Calculated properties

formula  symmetry  case  method  remark  volume [Å³ per atom]  measured
Sr2CaNi3O6  Fmmm  -  PBE+U  -  14.1  -
W$_3$TaSSe$_7$  P3m1, #156  -1.5% uniaxial deformation along [11-20]  r2SCAN+D3(BJ)  -  20.4  -
Au-Al compound Au$_5$Al  P4/mmm, #123  -  DFT-LDA  -  16.4  -
scandium gallium aluminum oxide ScGaAl$_2$O$_6$  P-3m1, #164  -  MACE-MPA-0 (machine-learned potential)  -  10.3  -
FeCoRuGe  P3m1  P3m1 order with 33% unlike pairs  r2SCAN meta-GGA  -  12.5  -
ordered MgS$_{0.5}$Te$_{0.5}$  Pmc2$_1$, #26  -  DFT (PBEsol)  -  27.4  -
chromium vanadium phosphide CrV$_3$P$_4$  Pm, #6  -2% isotropic strain within the (001) plane  HSE06 hybrid DFT  -  12.3  -
indium telluride In$_2$Te  Cmcm, #63  external pressure of 2 GPa  DFT (PBEsol)  -  27.9  -
C$_{27}$H$_{22}$N$_2$O  P-1, #2  external pressure of 2 GPa  r2SCAN+D3(BJ)  doubtful: the cell isn't fully relaxed  7.9  C27H22N2O (P-1) at ambient pressure: volume = 9.21 Å³/atom (110 K, diffraction)
PtTe$_2$O$_6$F$_2$  P-3, #147  -  rev-vdW-DF2  -  14.4  -
orthorhombic Ta₂WVS₈  Imm2, No. 44  pressurized to 1.5 GPa  rev-vdW-DF2  -  18.0  -
zirconium nickel oxide Zr$_3$NiO  Cmcm, #63  +1% uniaxial deformation along [100]  r2SCAN meta-GGA  -  16.1  -